crystal & space group & system & method & remark & result & measured \\
\hline
monoclinic Hg$_{3}$SeTe$_{4}$Zn$_{2}$ & Cm & - & PBE & - & minimum nearest-neighbour distance 2.587 angstrom & - \\
tetragonal ordered AlAs$_{0.5}$P$_{0.5}$ & P$\bar{4}$m2 & - & PBE0 & - & calculated electronic band gap 2.65 eV & - \\
SnSiO4 & P21 & (100) surface, 9.3 Å film & HSE06@PBE & - & calculated minimum direct band gap 4.266 eV & - \\
rhombohedral PbSnTe$_{2}$ & R$\bar{3}$m & - & PBE & - & unit-cell edge length a 4.587 angstrom; c-axis lattice parameter 22.50 angstrom & - \\
bcc elemental iron & - & (110) facet, 9.9 Å slab & PBEsol & - & γ$_{surf}$ 2.90 J m⁻² & Fe (Im-3m): mean surface energy 2 J/m² (rounded value) \\
tetragonal silver(I) perrhenate (AgReO$_{4}$) & I4$_{1}$/a & (001) facet, 5.8 Å slab & BLYP & doubtful: it includes the strain energy of another functional's geometry & γ$_{surf}$ 0.05 J m⁻² & - \\
ScInO3 & R-3 & (0001) surface, 4.7 Å film & RPBE & doubtful: it includes the strain energy of another functional's geometry & γ$_{surf}$ 1.12 J m⁻² & - \\
corundum-type gallium sesquioxide & - & (0001) facet, 4.5 Å slab & AM05 & - & ionization potential (IP) 6.13 eV & - \\
monoclinic hafnium(IV) oxide & P2$_{1}$/c & (010) facet, 10.3 Å slab & PBE0@PBE & - & calculated electronic band gap 4.01 eV & bulk HfO2 (monoclinic, P21/c): band gap 5.8 eV \\
trigonal AlBN$_{2}$ & P3m1 & (11$\bar{2}$0) facet, 7.1 Å slab & PBEsol & - & calculated minimum direct band gap 2.477 eV & - \\
orthorhombic NbSi$_{6}$Ta$_{2}$ & C222 & (001) facet, 19.7 Å slab & rev-vdW-DF2 & - & workfunction 4.54 eV & - \\
trigonal MoSSe & P$\bar{3}$m1 & two-dimensional (2D) nanosheet, N = 5 layers & HSE06@PBE & doubtful & CBM depth below vacuum 4.33 eV & - \\
In2GaAlP4 & Amm2 & - & PBE & - & cell volume per atom 23.5 Å^3/atom & - \\
Ga3AlN4 & Pm & neutral O interstitial, 32-atom cell & HSE06@PBE & - & calculated maximum bandgap in the neighbourhood of the Fermi energy 3.834 eV; calculated energy gap between occupied and unoccupied states 3.834 eV & Al0.25Ga0.75N (alloy, amorphous): optical gap 4.1 eV (film, from transmission cutoff near 300 nm, UV-visible transmission) \\
orthorhombic CdNa$_{2}$S$_{2}$ & Ibam & - & PBEsol+D3(BJ) & doubtful: it includes the strain energy of another functional's geometry & ΔE$_{f}$ -0.97 eV/atom & - \\
hexagonal N$_{4}$Nb$_{2}$SSeY$_{2}$ & P$\bar{6}$m2 & C$_\text{N}$ (3-fold site), dopant: C, 25% & PBEsol & doubtful & total spin magnetic moment of the cell 0.344 μ_B; maximum local spin moment 0.096 μ_B & - \\
triclinic SSe$_{7}$Si$_{2}$Sn$_{2}$ & P1 & - & PBEsol & doubtful & hole conductivity effective mass (directional harmonic mean) 0.705 m₀ & - \\
NbRuAl2 & I-4m2 & - & PBEsol & - & Debye temperature derived from elastic moduli 388.1 K & - \\
orthorhombic MoN$_{2}$Ti$_{3}$ & Imm2 & neutral Ti$_\text{i}$, 30-atom simulation cell, -3% equibiaxial strain parallel to (001), a {001} plane of the underlying tetragonal lattice & r²SCAN & - & density of states N(E) averaged over approximately E$_{F}$ ± 0.4 eV 0.508 states/eV per atom & - \\
orthorhombic ditantalum pentoxide (Ta$_{2}$O$_{5}$) & Pbam & Zr$_\text{Ta}$, on 1 of 8 sublattice sites & BLYP & doubtful & total spin magnetic moment of the cell 0.000 μ_B; maximum local spin moment 0.000 μ_B & - \\
NiAs-type vanadium monophosphide & - & (10$\bar{1}$0) facet, 13.4 Å slab & rev-vdW-DF2 & doubtful: it includes the strain energy of another functional's geometry & γ$_{surf}$ 1.96 J m⁻² & - \\
tetragonal IO$_{2}$SbTh$_{2}$ & P4mm & Cl$_\text{I}$, on 1 of 4 sublattice sites & r²SCAN & - & calculated energy gap between occupied and unoccupied states 0.162 eV & - \\
rhombohedral Au$_{7}$Cs$_{4}$Sn$_{2}$ & R$\bar{3}$m & - & PET-OMat-S (machine-learned potential) & - & cell volume per atom 33.1 Å^3/atom & volume 30.41 Å³/atom (diffraction) \\
Li8SeS3O16 & P1 & - & r²SCAN & doubtful & hole conductivity effective mass (directional harmonic mean) 8.470 m₀ & - \\
trigonal BrPTi & P3m1 & two-dimensional (2D) nanosheet, number of layers: 1 & LDA & - & calculated minimum direct band gap 1.278 eV & - \\
rhombohedral zinc monosulfide (ZnS) & R3m & Cl$_\text{S}$ (site 1 of 3), on 1 of 12 sublattice sites & PBEsol+D3 & - & calculated maximum bandgap in the neighbourhood of the Fermi energy 2.350 eV; calculated energy gap between occupied and unoccupied states 0.000 eV & ZnS (sphalerite, F-43m): band gap 3.8 eV (p-type) \\
rock-salt PbTe & Fm-3m & (001) surface, 9.8 Å film & PBEsol & - & γ$_{surf}$ 0.29 J m⁻² & - \\
orthorhombic AsIn$_{5}$N$_{4}$ & Imm2 & (100) facet, 5.5 Å slab & AM05 & - & CBM depth below vacuum 4.26 eV & - \\
hcp nickel & - & (0001) facet, 16.1 Å slab & WC & doubtful: it includes the strain energy of another functional's geometry & γ$_{surf}$ 2.19 J m⁻² & Ni (Fm-3m): mean surface energy 1.86 J/m² (in ultra high vacuum or helium) \\
Zr2As3Se & P4mm & neutral As vacancy (5-fold site), 24-atom cell, from the pure elements & SevenNet-l3i5 (machine-learned potential) & - & ΔE$_{f}$ 2.01 eV & - \\
orthorhombic AlGa$_{2}$Sb$_{3}$ & Imm2 & (100) facet, 4.3 Å slab & PBEsol+D3(BJ) & - & ionization potential (IP) 4.83 eV & - \\
triclinic MoO$_{8}$V$_{2}$W & P1 & - & PET-OMat-S (machine-learned potential) & doubtful & Debye temperature derived from elastic moduli 553.5 K & - \\